Computed values

According to SevenNet-l3i5 (machine-learned potential), Sr₂RuNbO₆ (I4/m, #87) (-4.5% equibiaxial strain in (001)) has a volume of 12.4 Å³/atom.

According to EAM (force field), CoFe (Imma) has a volume of 11.4 Å³/atom. In the lab, CoFe (Pm-3m) shows a volume of 11.66 Å³/atom (diffraction).

According to PET-OMat-S (machine-learned potential), Mn₂SSe (P3m1, #156) (remark: not the ground state) has a volume of 24.3 Å³/atom.

According to DFT-PBEsol, K2NiF4-type Ba₂RuO₄ (uniaxial [100] strain of +1%) has a volume of 14.9 Å³/atom.

According to optB88-vdW, NbReS₂Se₂ (P-6m2, #187) (-3% equibiaxial strain in (0001)) has a volume of 19.6 Å³/atom.

At the DFT-r2SCAN level, HfWO₅ (C2, #5) (+2.4% equibiaxial strain in (100)) shows a volume of 12.6 Å³/atom.

According to PET-OMAD-S (machine-learned potential), TiNbC (P3m1, #156) has a volume of 13.3 Å³/atom.

At the DFT-PBEsol level, Bi₂MoO₆ (Cmce, #64) (at 12 GPa) shows a volume of 12.0 Å³/atom. In experiments on Bi2MoO6 (Pca21) at ambient pressure, the volume is 13.59 Å³/atom (diffraction).

According to PET-OMat-S (machine-learned potential), In₂Ga₂NAs₃ (R3m, #160) has a volume of 23.1 Å³/atom.

At the MACE-MPA-0 (machine-learned potential) level, NaReO₄ (I4₁/a, #88) (+1.2% equibiaxial strain in (001)) shows a volume of 15.6 Å³/atom.

According to DFT-PBEsol, Cd₄SeTe₃ (Cm, #8) has a volume of 32.8 Å³/atom.

At the DFT-PBEsol level, HfZr₂TiO₈ (Cmm2, #35) shows a volume of 12.0 Å³/atom.

According to r²SCAN+SOC, LiBiTi2O6 (R3) (-1% biaxial strain in the (0001) plane) has a volume of 11.3 Å³/atom.

At the PET-MAD-S 1.6 (machine-learned potential) level, LaPd₂Ge₂ (I4/mmm, #139) (at 4 GPa) shows a volume of 18.6 Å³/atom.

According to MACE-MPA-0 (machine-learned potential), Cu₂TeSe (P-6m2, #187) has a volume of 23.1 Å³/atom.

At the PET-OMat-S (machine-learned potential) level, Ta₃NbSe₁₆I₂ (F222, #22) shows a volume of 28.5 Å³/atom.